DFT results

Al4TeSeS2, 2D sheet by GLLB-SC → hole mass (harmonic mean over directions) 0.263 m_e
rhombohedral ZnCl2 [R-3m, rhombohedral] by PBE+D3(BJ) (remark: without LO-TO splitting) → top optical phonon 253 cm-1
monoclinic GeSiO4 [C2, monoclinic] by HSE06@PBE → calculated smallest direct gap 6.328 eV
CSi9 [I-4] by r²SCAN → volume 17.6 Å³/atom
In5Al2P5Sb2 [R3m] by PET-OMat-S (machine-learned potential) → volume 27.3 Å³/atom
CsCl-type LaAg by optB88-vdW → bulk modulus 53 GPa; vs expt.: bulk modulus 48.9 GPa (270 K, from measured elastic constants)
monoclinic CdZn5O6 [Cm, monoclinic] by AM05 → mean electron mass 0.13 m_e
tetragonal Ba2TiTaO6 [P4/mmm, tetragonal], -3% biaxial strain in the (001) plane by SevenNet-l3i5 (machine-learned potential) → volume 13.2 Å³/atom
hexagonal HfTe [P-6m2, hexagonal] by DFT-LDA → lowest optical phonon at the zone centre (negative if imaginary) 184.6 cm⁻¹
Al2O3 [R3m], +0.8% uniaxial strain along [0001] by GGA-PBE → lattice constant a 3.031 Å, lattice constant c 17.64 Å, density 3.619 g/cm³, mean distance to the nearest neighbour 1.885 Å, shortest distance from Al to its first shell of neighbours 1.750 Å, longest distance from Al to its first shell of neighbours 2.008 Å; vs expt.: unstrained Al2O3 (alumina): density 3.9 g/cm³
rhombohedral RuCo [R-3m, rhombohedral] by GGA-PBE (remark: doubtful: it includes the strain energy of another functional's geometry) → energy relative to the P3m1 structure 73.43 meV/atom
hexagonal MnSe [P6_3/mmc, hexagonal] by SevenNet-0 (machine-learned potential) → volume 19.3 Å³/atom; vs expt.: MnSe (P63mc): volume 24.70 Å³/atom (diffraction)
orthorhombic TaNbRu5Co [Immm, orthorhombic] by MACE-MPA-0 (machine-learned potential) → bulk modulus 259 GPa
orthorhombic Sn5SSe2Te2 [Imm2, orthorhombic], +1% biaxial strain in the (100) plane by GGA-PBE → volume 30.6 Å³/atom
tetragonal MnCo4Ni3 [P-4m2, tetragonal], +2% uniaxial strain along [001], other dimensions held by GGA-PBEsol → net moment 1.43 μB/atom
tetragonal TlGaBi2 [P4/mmm, tetragonal], +2% biaxial strain in the (001) plane by PET-OMAD-S (machine-learned potential) → volume 27.8 Å³/atom
KInF4 [I-4m2] by PET-MAD-S 1.6+D3(BJ) (machine-learned potential) → lowest optical phonon at the zone centre (negative if imaginary) -145.7 cm⁻¹
orthorhombic WRe [Cmmm, orthorhombic], -2% biaxial strain in the (100) plane by GGA-PBEsol (remark: doubtful: differences from other cells or methods may come from unequal k-meshes, smearings or other settings; without LO-TO splitting) → top optical phonon 222 cm-1
rhombohedral ScBN2 [R32, rhombohedral] by DFT-LDA → volume 10.9 Å³/atom
monoclinic Al4PAs3 [Cm, monoclinic], Cm order with 42% unlike pairs by DFT-LDA → volume 21.7 Å³/atom
tetragonal K2PdBr4 [I4/mmm, tetragonal] by r²SCAN (remark: doubtful) → density of states within about 0.2 eV of the Fermi level 0.190 states/eV per atom
trigonal NiPO4 [P3_121, trigonal] by MACE-MPA-0 (machine-learned potential) → lowest optical phonon at the zone centre (negative if imaginary) 38.15 cm⁻¹
Ta2As3P [Cm] by GGA-PBEsol → volume 17.2 Å³/atom
monoclinic Sr2RuSnO6 [C2/m, monoclinic], +3% uniaxial strain along [001], other dimensions held by GGA-PBE → mean distance to the nearest neighbour 2.144 Å, shortest distance from Sn to its first shell of neighbours 2.091 Å, longest distance from Sn to its first shell of neighbours 2.132 Å